First-principles data

Compound, Space group, System, Method, Result, measured
orthorhombic Bi3 O7 Si1, "C222_1, #20", -, r²SCAN, "ρ_calc 8.774 g/cm^3; mean nearest-neighbor separation 2.022 angstrom; a-axis lattice constant 7.621 angstrom; b-axis lattice constant 10.38 angstrom; cell length c 7.337 angstrom; ⟨d_NN⟩ (Si site, 6-fold coordination) 1.846 angstrom", -
tetragonal Co1 Pd2 Pt2, "I4/mmm, #139", at 10 GPa, SevenNet-l3i5 (machine-learned potential), V/N 13.9 Å³/atom, -
orthorhombic K2 Pd1 S2, "Cmc2_1, #36", -, DFT-LDA, calculated E_g (direct) 1.391 eV, -
orthorhombic Fe1 V1, "Imma, #74", -, GGA-PBEsol, net magnetization 0.35 μB/atom, Fe1 V1 (Pm-3m): net moment = 0.41 μB/atom (roughly)